DFT results

compound	space group	system	method	remark	result	expt.
Ba2YTiO5(OH)	Cm	-	r2SCAN	-	high-frequency dielectric constant ε∞ (r2SCAN) 4.31	-
NaSbP2Se6	P21	-	at 0 K, r2SCAN+rVV10	-	largest clamped electro-optic coefficient 24.94 pm/V; maximum clamped electro-optic figure of merit n³r 574.9 pm/V; maximum ratio of clamped n³r to the dielectric constant in the field direction 35.47 pm/V	-
Li2ZnMo2N4	P3m1	-	r2SCAN	-	E_form -0.61 eV/atom	-
LaCuGeH	P-3m1	-	anisotropic Eliashberg theory in PBEsol	-	Tc obtained by solving the anisotropic Eliashberg equations 0.4 K	-
W5SiB2	I4/mcm	-	PBEsol	-	V/N 12.5 Å3/atom	-
SmMnSbO	P4/nmm	element: Mn	PBEsol+U+V	-	average Hubbard interaction ⟨U⟩ by the linear-response (LR) method 5.33 eV; mean linear-response V (metal–ligand) 0.26 eV; PBEsol+U+V d-orbital weight at the VBM 22 %	-
CsSrCl3	P4/mbm	-	self-consistent phonons (a learned potential corrected by PBEsol, on DFT's structure as the potential relaxed it when warm)	-	temperature above which SCPH gives no imaginary phonon modes (PBEsol-corrected potential) 870 K; static SCPH frequency of the lowest cell-doubling mode at 300 K with a PBEsol-corrected potential -13 cm^-1; static frequency of the lowest zone-center optical phonon at 300 K (SCPH, PBEsol-corrected potential) 20 cm^-1; static SCPH frequency of the lowest Γ-point optical mode (when that mode is polar) at 300 K with a PBEsol-corrected potential 20 cm^-1; minimum static SCPH frequency in the superlattice at 300 K with a PBEsol-corrected potential -13 cm^-1; average atomic volume at 300 K calculated within SCPH on a PBEsol-corrected potential 35.33 Å3/atom	-
Zr2Ti2Cu3	P6/mmm	-	isotropic Eliashberg theory in PBEsol	-	superconducting critical temperature Tc from the isotropic Eliashberg equations 7.7 K	-
AgAu(SeO4)2	P-1	-	r2SCAN+rVV10	-	ρ_calc 6.05 g/cm³; energy above the lowest-energy combination of other phases 30 meV per atom; cohesive energy per atom 3.41 eV/atom	-
RbPb2F5	Immm	-	HSE06	without LO-TO splitting	ω_max(Γ) 381 cm^-1	-
CsGaS2-mC16	C2/c	-	r2SCAN	-	theoretical bandgap energy 3.76 eV	-
HfTiCl4	Pmmn	-	HSE06	-	theoretical bandgap energy 1.25 eV	-
AgCd2InSe4	Pmn21	temperature: 300, carriers: electrons, doping: 19	AMSET in r2SCAN	-	μe (AMSET, 300 K) 646 cm²/Vs; AMSET thermopower at n = 10¹⁹ cm⁻³ and T = 300 K -73 uV/K; (S²σ)_max (n-type, T = 300 K, AMSET) 5.6 μW/(cm K²)	-
SnS	P21/m	-	vdW-DF-cx	-	E_form -0.52 eV/atom	SnS (Pnma): formation enthalpy = -100 kJ/mol (298 K)
Ir3PtBe4	Im-3m	-	r2SCAN	-	ρ_calc 15.38 g/cm³; energy above the lowest-energy combination of other phases 5 meV per atom; cohesive energy per atom 5.94 eV/atom; density of states at the Fermi level 0.50 per eV per atom	-
MgCd3F6	R32	-	r2SCAN, static, by perturbation theory	-	powder average of the second-order non-linear coefficient d at zero frequency 1.17 pm/V; largest static nonlinear optical coefficient d for parallel polarisations 1.70 pm/V	-
ThRhSb	P63mc	-	r2SCAN	-	ρ_calc 9.96 g/cm³; cohesive energy per atom 5.66 eV/atom; density of states at the Fermi level 0.363 per eV per atom	-
Sc2Rh4PbBi	P4/mmm	-	linear response in PBEsol	-	electron-phonon coupling constant λ 0.32	-
Ca5Pb3	P63/mcm	-	r2SCAN	-	total solar absorptance of a smooth, flat surface 54 %; −ε′/ε″ (633 nm) 0.00; reflectance at 633 nm 46 %; visible light transmittance of a film 10 nm thick 30 %; reflectivity difference ΔR between polarisations at λ = 633 nm 9 points; ratio of the second-largest to the largest principal plasma energy 0.46	-
AgTmGe2S4	Cm	-	r2SCAN+rVV10, at 0 K, by one route	-	spontaneous polarization 45.5 μC/cm2	-
ZrAs2	P4/nmm	wavelength: 633, thickness: 10	r2SCAN, for the best-conducting or the mean polarisation	-	ħω_p of the lowest plasmon (most conductive polarisation or polarisation average) 18.81 eV	-
Pb4HgTe5	I4/m	-	r2SCAN+rVV10	-	V/N 32.9 Å3/atom	-
Mg3Ti2B2O4	R-3m	-	r2SCAN	-	E_form -2.41 eV/atom	-
MgGa	Pmma	-	r2SCAN	-	ρ_calc 4.22 g/cm³; energy above the lowest-energy combination of other phases 46 meV per atom; cohesive energy per atom 2.40 eV/atom; density of states at the Fermi level 0.33 per eV per atom	-
ZnMoO4	Fd-3m	-	r2SCAN	-	largest principal effective mass of holes 2.29 m₀; splitting between the top two valence bands at the VBM 0.00 eV; smallest vertical gap to the next band up among states near the conduction band edge 0.00 eV; smallest separation ΔE_min to the next band for near-edge hole states 0.00 eV	-
Li16Nd5S4Cl23	F-43m	-	HSE06	4f levels left out	theoretical minimum direct band gap 4.53 eV	-
zinc blende SrO	F-43m	-	r2SCAN	-	electron effective mass 0.41 m₀	SrO (Fm-3m): electron mass = 0.77 m_e (polaron, Hall mobility)
BaCu5AgP2	P4/mmm	-	r2SCAN+rVV10	-	V/N 16.5 Å3/atom	-
CsLiHf2S5	Cm	-	r2SCAN+rVV10	-	theoretical bandgap energy 2.12 eV	-
InBO3	Pnnm	-	r2SCAN	-	theoretical bandgap energy 3.43 eV	InBO3 (R-3c): band gap = 5.4 eV (powder)
K2MgPd2	P4/nmm	-	r2SCAN, from the optical spectrum	-	plasma frequency of the conduction electrons 3.40 eV	-
Mg3AgAl3Si2	P-62m	-	PBEsol	-	ω_log 20.7 meV; intrinsic London penetration depth 48 nm; coherence length ξ of the defect-free superconductor 2707 nm; λ⟨ω²⟩ 267 meV²	-